DFT results

Crystal & Symmetry & System & Method & V/N [Å³ per atom] & observed \\
\hline
Cu3Au-type SnNi$_{3}$ & - & +1.5% isotropic strain within the (001) plane & PBEsol & 12.6 & unstrained SnNi3 (Pm-3m): volume 13.03 Å³/atom (diffraction) \\
Ge$_{5}$S$_{2}$Se$_{6}$Te$_{2}$ & P3m1 & - & rVV10 & 24.2 & - \\
WYbO$_{4}$ & Cmmm & - & r2SCAN & 12.8 & - \\
AgKF$_{6}$ & R$\bar{3}$m & - & r²SCAN+D4 & 14.6 & - \\
kesterite-type copper zinc tin selenide & - & -1% [001] uniaxial strain & PBEsol & 22.6 & unstrained Cu2ZnSnSe4 (I-42m): volume 22.93 Å³/atom (diffraction) \\
KMgPCl6 & P312 & +2.4% biaxial strain in the (10-10) plane & r2SCAN & 28.1 & - \\
CuAcTeO$_{6}$ & P312 & - & r²SCAN+rVV10 & 13.8 & - \\
Ca$_{2}$Sr$_{6}$N$_{4}$Se & R3m & - & r2SCAN & 26.8 & - \\
palladium & R$\bar{3}$m & - & SG4 & 14.6 & Pd (Fm-3m): volume 14.71 Å³/atom (diffraction) \\
Al$_{3}$Ga$_{3}$P$_{4}$Sb$_{2}$ & Pmm2 & - & PET-MAD-S 1.6 (machine-learned potential) & 23.0 & - \\
Cu2Sc2SeSTe2 & C2 & - & PBEsol & 21.0 & - \\
Pd3CuAu2In6 & R-3 & - & LDA & 19.6 & - \\
full-Heusler AlFeCo$_{2}$ & - & -2.4% [001] uniaxial strain & SevenNet-l3i5 (machine-learned potential) & 11.6 & - \\
Mn5Ni & P-62m & - & OFR2 & 10.3 & - \\
Ga$_{4}$Zn$_{2}$InMgBa$_{2}$ & C222 & - & HSE06 & 24.1 & - \\
Al$_{4}$ScY & F$\bar{4}$3m & - & HSE06 & 19.2 & - \\
HgPtCl6 & C2/m & +3% uniaxial strain along [001] & rVV10 & 25.2 & - \\
PdAg & P-6m2 & - & PET-OMAD-S (machine-learned potential) & 15.5 & - \\
α-NaFeO2-type HfSrN$_{2}$ & - & - & PET-OMAD-S (machine-learned potential) & 13.9 & - \\
Hf$_{2}$LaKO$_{6}$ & P4/mmm & - & mBEEF & 13.7 & - \\
K$_{2}$IClF$_{2}$ & I4mm & - & r2SCAN & 25.2 & - \\
titanium orthosilicate & Cmmm & under an applied pressure of 15 GPa & rigid-ion Morse (force field) & 8.9 & - \\
In$_{3}$BAs$_{4}$ & Pmm2 & - & HISS & 23.7 & - \\
Zn$_{4}$OTe$_{3}$ & P$\bar{4}$3m & +3% isotropic strain within the (001) plane & HSE06 & 24.3 & - \\
ZrBi$_{2}$CaO$_{6}$ & R$\bar{3}$ & - & PBEsol & 15.1 & - \\
NbOCl$_{2}$Br & C2/m & - & r²SCAN+D3(BJ) & 24.1 & - \\
TiAgCuFr$_{2}$Se$_{4}$ & C222 & - & TM & 28.9 & - \\
Rb$_{3}$TeF & Pm$\bar{3}$m & +3% isotropic strain within the (001) plane & PBEsol & 34.3 & - \\
alpha-elemental tin & - & - & PBEsol+D3(BJ) & 33.7 & volume 34.19 Å³/atom (diffraction) \\
silver aluminium telluride & I$\bar{4}$2d & - & TM & 29.9 & volume 29.31 Å³/atom (diffraction) \\
NbLaCa$_{2}$O$_{6}$ & C2/m & - & AM05 & 14.1 & - \\
CaLaGa2Si2 & P-3m1 & - & r2SCAN & 22.1 & - \\